Calculated properties

HSE run on FeAcLiH6 [P3m1], uniaxial ε_[0001] = -1.5%, ε_⊥ = 0 finished: calculated band-gap energy = 2.8 eV
GGA-PBEsol run on Ga3Mg [Pm-3m] finished: calculated band-gap energy = 0.0 eV
SG4 run on Mo8Ni [I4/mmm] finished: calculated band-gap energy = 0.0 eV
r²SCAN run on Cr5CsTe8 [C2/m], at p = 0.5 GPa (remark: doubtful) finished: calculated band-gap energy = 0.0 eV
GGA-PBEsol run on MgHf2Ni4Al [P-3m1], +1% biaxial strain in the (10-10) plane, other dimensions held finished: calculated band-gap energy = 0.0 eV
HISS run on PdNiGe2 [P21/m], -1.2% uniaxial strain along [001] finished: calculated band-gap energy = 0.0 eV
GGA-PBEsol run on Zn3CoCa [Pm-3m], lattice parameters set to BaCoZn3 values finished: calculated band-gap energy = 0.0 eV
GGA-PBEsol run on Al2O3 [P63/mmc] finished: calculated band-gap energy = 4.2 eV [observed: Al2O3 (R-3c): band gap 8.8 eV]
MS0 run on Mo2Ti2WC5 [R3m] finished: calculated band-gap energy = 0.0 eV
GFN1-xTB (tight binding) run on AlB3P3As [Cm] finished: calculated band-gap energy = 0.5 eV
rev-vdW-DF2 run on H6SeSBr2 [R3m], biaxial ε_∥ = +0.5%, (0001) plane finished: calculated band-gap energy = 4.1 eV
GGA-PBEsol run on Ti2Zr4BSb2 [Amm2], biaxial ε_∥ = -1%, (100) plane finished: calculated band-gap energy = 0.0 eV
optB88-vdW run on Fe4WV [F-43m] (remark: doubtful) finished: calculated band-gap energy = 0.0 eV
r²SCAN run on Pb4SSeTe2 [I4/mmm] finished: calculated band-gap energy = 0.5 eV
GW (G0W0 from PBE) run on V3Pd2Pt [P4/mmm] finished: calculated band-gap energy = 0.0 eV
HSE12s run on ZnCaSrS3 [Cmcm], lattice parameters set to BaCaZnS3 values finished: calculated band-gap energy = 3.4 eV